DFT-PBEsol predicts that rhombohedral FeLaO3 [R-3c] (under 3 GPa pressure) has a DOS spin polarization near E_F of -60.37 % and a maximum spin magnetic moment on a single atom of 2.477 μ_B. As measured, FeLaO3 (Pnma) at ambient pressure has an ordered moment of 4.6 μB (for Fe).
revTPSS gives orthorhombic RuTiCa2O6 [Pmm2] (remark: doubtful) a DOS spin polarization near E_F of 24.64 % and a maximum spin magnetic moment on a single atom of 0.493 μ_B.
DFT-PBEsol gives tetragonal BiPtHo [P42/mmc] a DOS spin polarization near E_F of -73.94 %, a maximum spin magnetic moment on a single atom of 3.501 μ_B and an E − E(F-43m ordering) of 226.2 meV/atom.
DFT-PBE gives B2 CoFe [Pm-3m] a DOS spin polarization near E_F of -56.62 % and a maximum spin magnetic moment on a single atom of 2.780 μ_B. As measured, it has an ordered moment of 3 μB (CuZn type, for Fe, ordered state).
DFT-r2SCAN gives cubic RuAlO3 [Pm-3m] (remark: not the ground state) a DOS spin polarization near E_F of -96.66 %, a Voigt–Reuss–Hill shear modulus of 115.7 GPa, a Young's modulus E in the Hill approximation of 294.1 GPa, a C11 of 364.5 GPa, a C12 of 138.7 GPa and a C44 of 117.7 GPa.
DFT-PBEsol gives hexagonal SnIn2CuO6 [P-6m2] (in the CdIn2SnO6 lattice) (remark: doubtful) a DOS spin polarization near E_F of 11.83 %.
DFT-r2SCAN gives cubic HgRu3C [Pm-3m] (-3% strain applied along the [110] axis) (remark: doubtful) a DOS spin polarization near E_F of -12.89 % and a maximum spin magnetic moment on a single atom of 0.757 μ_B.
DFT-PBEsol predicts that Cr4MoN5 [R-3m] has a DOS spin polarization near E_F of 61.47 % and a maximum spin magnetic moment on a single atom of 2.595 μ_B.
DFT-PBE gives hexagonal Fe3Li2TeO8 [P63mc] (+2.25% (0001) biaxial strain, out-of-plane dimension fixed) a DOS spin polarization near E_F of -43.10 %, a maximum spin magnetic moment on a single atom of 3.876 μ_B and an average in-plane stress (tensile positive) of 5.035 GPa.
DFT (LDA) gives tetragonal Fe2B [I4/mcm] (ferromagnetic configuration) a DOS spin polarization near E_F of 7.72 % and a maximum spin magnetic moment on a single atom of 1.099 μ_B. In experiments on Fe2B (tetragonal CuAl2-type, I4/mcm), the ordered moment is 1.9 μB (for Fe).
DFT (LDA) gives tetragonal ZnAuMn6N2 [P4/mmm] a DOS spin polarization near E_F of -7.95 % and a maximum spin magnetic moment on a single atom of 2.781 μ_B.
DFT-r2SCAN gives orthorhombic Co9NbTaTi [Amm2] (remark: doubtful) a DOS spin polarization near E_F of -85.98 % and a maximum spin magnetic moment on a single atom of 1.179 μ_B.
DFT (LDA) gives tetragonal Ni6FeMn [P4/mmm] (+3% strain applied along the [001] axis) a DOS spin polarization near E_F of -13.22 %, a maximum spin magnetic moment on a single atom of 2.972 μ_B, a ΔE vs. the undeformed cell of 5.565 meV/atom and an applied uniaxial stress (σ > 0 for tension) of 5.939 GPa.
DFT-PBEsol gives tetragonal Cu2TiZr [P4mm] a DOS spin polarization near E_F of -0.24 % and a maximum spin magnetic moment on a single atom of 0.687 μ_B.
DFT-r2SCAN gives HfVN2 [P4/mmm] (remark: doubtful) a DOS spin polarization near E_F of 41.97 % and a maximum spin magnetic moment on a single atom of 1.790 μ_B.
DFT-PBEsol gives tetragonal Ga2Pd2Ce [P4/nmm] ((110) biaxial strain, ε = +0.75%) a DOS spin polarization near E_F of 46.85 %, a maximum spin magnetic moment on a single atom of 0.570 μ_B, a ΔE vs. the undeformed cell of 0.160 meV/atom and an average in-plane stress (tensile positive) of 0.406 GPa.
DFT-PBEsol gives a two-dimensional crystal of V3SSe2Te3 a DOS spin polarization near E_F of 8.80 % and a maximum spin magnetic moment on a single atom of 0.976 μ_B.
DFT-r2SCAN predicts that rhombohedral Ni5Pd2 [R-3m] (ferromagnetic configuration) has a DOS spin polarization near E_F of -72.02 % and a maximum spin magnetic moment on a single atom of 0.830 μ_B.
DFT-PBE gives tetragonal Ru2SrBaO6 [P4/mmm] ((001) biaxial strain, ε = -3%) (remark: doubtful) a DOS spin polarization near E_F of 9.63 % and a maximum spin magnetic moment on a single atom of 0.893 μ_B.
DFT-r2SCAN gives MnFePd6 [Fm-3m] (+1.5% biaxial strain in the (001) plane) (remark: doubtful) a DOS spin polarization near E_F of -39.25 %.
DFT-PBE gives hexagonal Mn2P [P-62m] (ferromagnetic configuration) a DOS spin polarization near E_F of 41.45 % and a maximum spin magnetic moment on a single atom of 2.570 μ_B. When Mn2P (hexagonal, P-62m) is measured, the ordered moment is 1.68 μB (for Mn, 4.2 K, Mn II site).
DFT (LDA) predicts that VMn2Al [Pm-3m] (remark: doubtful: the average over energy may be far from the value at the Fermi level itself, and can even change the other way) has a DOS spin polarization near E_F of -62.43 %.
vdW-DF predicts that a two-dimensional crystal of VS2 (in the VSe2 lattice) has a DOS spin polarization near E_F of 98.14 % and a maximum spin magnetic moment on a single atom of 1.202 μ_B.
DFT-PBE gives tetragonal V2LaKO6 [P4/mmm] (remark: doubtful) a DOS spin polarization near E_F of 48.78 %.
r2SCAN+rVV10 gives VSnSe4 [P-3m1] (-3.6% biaxial strain in the (0001) plane) a DOS spin polarization near E_F of 67.44 % and a maximum spin magnetic moment on a single atom of 1.398 μ_B.
DFT-PBEsol predicts that tetragonal Ni6CoMn [P4/mmm] has a DOS spin polarization near E_F of -64.74 % and a maximum spin magnetic moment on a single atom of 3.163 μ_B.
DFT-PBE gives cubic IrMgBa2O6 [Fm-3m] (under 10 GPa pressure) (remark: not the ground state; doubtful) a DOS spin polarization near E_F of 20.95 %.
PW91 gives Li8VO6 [R-3] (+0.75% biaxial strain in the (0001) plane) (remark: doubtful) a DOS spin polarization near E_F of 98.91 %.
DFT-PBE gives TaCoAl2 [P4/mmm] (remark: doubtful) a DOS spin polarization near E_F of -18.86 % and a maximum spin magnetic moment on a single atom of 0.385 μ_B.
DFT-r2SCAN gives cubic MnS2 [Fd-3m] a DOS spin polarization near E_F of 13.87 % and a maximum spin magnetic moment on a single atom of 3.051 μ_B. When MnS2 (pyrite, Pa-3) is measured, the ordered moment is 5 μB (for Mn).
DFT-PBE gives cubic Ni5Hf [F-43m] (+3% axial strain along [110] at fixed cross-section) (remark: doubtful) a DOS spin polarization near E_F of -19.76 % and a maximum spin magnetic moment on a single atom of 0.230 μ_B.
MS2 predicts that tetragonal Pb2TiBeSr [P4/nmm] ((001) biaxial strain, ε = +0.75%) has a DOS spin polarization near E_F of 16.78 %.